DFT results

Within PET-OMat-S (machine-learned potential), CuCoOS [Cm] is found to have a bulk modulus of 103 GPa.

Co3Au [Pm-3m] (uniaxial [111] strain of +1.5%) was studied in EAM (force field), where its volume equals 13 Å³/atom.

ZrTi4N5 [R-3m] (biaxial ε∥ = -0.8%, (10-10) plane) was studied in PET-OMat-S (machine-learned potential), where its volume equals 10 Å³/atom.

SnPtS4 [C2/m] was studied in PBE+D3(BJ) (remark: doubtful), where its hole mass (harmonic mean over directions) equals 0.594 m_e.

Within CHGNet 0.3.0 (machine-learned potential), Mg3Cd [Pm-3m] (at the lattice parameters of Mg3Tm) is found to have a shear modulus (Hill average) of 6.35 GPa, a Young's modulus (Hill average) of 17.41 GPa, an elastic constant C11 of 28.53 GPa, an elastic constant C12 of 19.45 GPa, an elastic constant C44 of 7.94 GPa and a Poisson's ratio (Hill average) of 0.371.

PtZn3SiS2 [R-3m] was studied in DFT (LDA) (remark: doubtful: it includes the strain energy of another functional's geometry), where its formation energy equals 0.1 eV/atom.

Within WC, ScAuGe [P4_2/mmc] is found to have a density of states within about 0.4 eV of the Fermi level of 0.681 states/eV per atom.

Within mBJ, Mg3AlGaO6 [R3m] is found to have an electron effective mass of 0.46 m_e.

Sc2InN3 [Immm] (uniaxial [100] strain of -1.2%) was studied in AM05 (remark: doubtful), where its hole mass (harmonic mean over directions) equals 0.587 m_e.

Within DFT (PBE), RuCo7 [Cmm2] is found to have a volume of 11 Å³/atom.

Within HSE06@PBE, CaSrHf2O6 [P4/mmm] is found to have a calculated smallest direct gap of 5.911 eV.

rhombohedral barium titanate [R3m] (biaxial ε∥ = +1.5%, (0001) plane) was studied in DFT (PBE), where its volume equals 14 Å³/atom. When unstrained BaTiO3 (R3m) is measured, the volume is 12.83 Å³/atom (diffraction).